Simulation summary

- intermetallic La3Co2Ga5Sn4 (Immm, orthorhombic): PBE ΔE_f -0.46 eV per atom
- Ga2CO (P3m1), at 10 GPa: PET-MAD-S 1.6 (machine-learned potential) volume 11.6 Å³/atom
- BaCrSb2 (barium chromium antimonide) (I4/mmm, tetragonal): SevenNet-0 (machine-learned potential) (remark: without LO-TO splitting) top zone-centre optical mode 195 cm-1
- ordered In0.75Al0.25 (P4/mmm, tetragonal): PET-OMAD-S (machine-learned potential) lowest optical phonon frequency at Γ (imaginary shown as negative) 31.28 cm-1
- Cu2InAlSe4 (P-3m1): GLLB-SC electron effective mass m* 0.15 mₑ
- CsCl-type GdAg: r²SCAN total magnetic moment per atom 3.79 μ_B/atom
- NaTaO3 (sodium tantalum oxide) (R-3, rhombohedral): PET-MAD-S 1.6+D3(BJ) (machine-learned potential) lowest optical phonon frequency at Γ (imaginary shown as negative) 104.4 cm-1
- B31 NiSi, (001) in-plane biaxial strain of +0.8%: PBEsol longest Si–X distance (X = first-shell neighbor) 2.685 Å, out-of-plane strain ε_⊥ for the (001) orientation -0.850 %
- β-BiI: PET-OMAD-S+D3(BJ) (machine-learned potential) volume 35.7 Å³/atom; vs expt.: volume = 39.78 Å³/atom (diffraction)
- LuCoMnO4 (lutetium cobalt manganese oxide) (R3m, rhombohedral): AM05 maximum spin magnetic moment on a single atom 3.134 μB
- Ge3Hf3N8 (R3, rhombohedral): PET-OMAD-S (machine-learned potential) ΔE_f -0.78 eV per atom
- intermetallic Fe5Cu3 (I4/mmm, tetragonal): PBE spin polarization near E_F -49.79 %, maximum spin magnetic moment on a single atom 2.567 μB
- ZrPt2Se6 (zirconium platinum selenide) (P-3m1, trigonal): rev-vdW-DF2 calculated electronic band gap 0.00 eV
- intermetallic TiRu2Cu (P4/mmm, tetragonal), constrained to the TiRu2Al lattice: PBEsol electronic DOS in a window of about ±0.2 eV centered on the Fermi energy 1.248 states/eV per atom, Fermi-surface average of v_F 3.092 10⁵ m/s
- ordered Mg0.5Zn0.5O (Cm, monoclinic), +3% [001] uniaxial strain: PBE longest Zn–X distance (X = first-shell neighbor) 2.033 Å, average lateral strain -0.991 %
- chalcopyrite AlCuS2: PBE+D3(BJ) ΔE_f -0.88 eV per atom
- LaLuO3 (lanthanum lutetium oxide) (P3m1, trigonal), (0001) in-plane biaxial strain of +1.6%: PBEsol a 3.789 Å, cell length c 5.747 Å, calculated density 8.411 g/cm^3, mean nearest-neighbour distance 2.260 Å, shortest O nearest-neighbour distance 2.098 Å, longest O–X distance (X = first-shell neighbor) 3.061 Å
- zinc-blende AlP (F-43m), -0.75% uniaxial strain along [001]: GW (G0W0@PBE) calculated electronic band gap 2.21 eV; vs expt.: unstrained AlP (F-43m): band gap = 2.45 eV (300 K, indirect)
- Al2TaNbO8 (aluminum tantalum niobium oxide) (Cm, monoclinic), (010) in-plane biaxial strain of +2%: PBE longest O–X distance (X = first-shell neighbor) 2.253 Å, out-of-plane strain ε_⊥ for the (010) orientation -1.298 %
- In3NP2 (Pm), -2.4% biaxial strain in the (001) plane, other dimensions held: r²SCAN strain energy per atom 16.76 meV atom⁻¹, mean biaxial stress (tension positive) -5.222 GPa
- Cd3S2Se (P3m1, trigonal), (0001) in-plane biaxial strain of -0.75%: PET-OMAD-S (machine-learned potential) strain energy per atom 0.777 meV atom⁻¹, mean biaxial stress (tension positive) -0.656 GPa
- HfSnO4 (P2/c): MACE-MPA-0 (machine-learned potential) volume 12.4 Å³/atom
- SnSiGe2 (P3m1): PET-MAD-S 1.6 (machine-learned potential) ΔE_f 0.10 eV per atom
- TiNiSi4 (titanium nickel silicide) (Amm2, orthorhombic): MACE-MPA-0 (machine-learned potential) (remark: without LO-TO splitting) top zone-centre optical mode 345 cm-1
- Nb3Ta3CN5 (P4mm, tetragonal): AM05 electronic DOS in a window of about ±0.4 eV centered on the Fermi energy 0.395 states/eV per atom
- orthorhombic tridymite (SiO2) (C2221, orthorhombic), -1% [100] uniaxial strain: PBE0@PBE calculated smallest valence-to-conduction band gap at the same k-point 8.149 eV; vs expt.: unstrained SiO2 (P42/mnm): optical gap = 8.75 eV (single crystal, 290 K, optical absorption threshold)
- Fe2Pt3Ni3 (P-4m2), -3% biaxial strain in the (001) plane, other dimensions held: PBEsol electronic DOS in a window of about ±0.2 eV centered on the Fermi energy 0.921 states/eV per atom, spin polarization near E_F -51.64 %, maximum spin magnetic moment on a single atom 2.910 μB, strain energy per atom 41.30 meV atom⁻¹, mean biaxial stress (tension positive) -18.66 GPa
- NbHfSeSTe2, free-standing 2D crystal, in-plane uniaxial ε = +1.2%, ⊥ shortest lattice translation: MACE-MPA-0 (machine-learned potential) strain energy per atom 0.856 meV atom⁻¹, σ_2D (uniaxial, tensile positive) 0.583 N/m
- Sn2Pb5Si (tin lead silicide) (P3m1, trigonal): PBEsol ΔE_f 0.33 eV per atom
- ZrVC2 (zirconium vanadium carbide) (P4/mmm, tetragonal), (001) in-plane biaxial strain of +3%: PBEsol Fermi-level density of states 0.487 states/eV per atom, Fermi-surface average of v_F 3.967 10⁵ m/s, strain energy per atom 32.58 meV atom⁻¹, mean biaxial stress (tension positive) 15.41 GPa
- Cd3SeTe2 (Imm2, orthorhombic): HSE06@PBE calculated electronic band gap 1.27 eV
- TiNbAlC (titanium niobium aluminum carbide) (P-6m2, hexagonal): PET-MAD-S 1.6 (machine-learned potential) volume 14.1 Å³/atom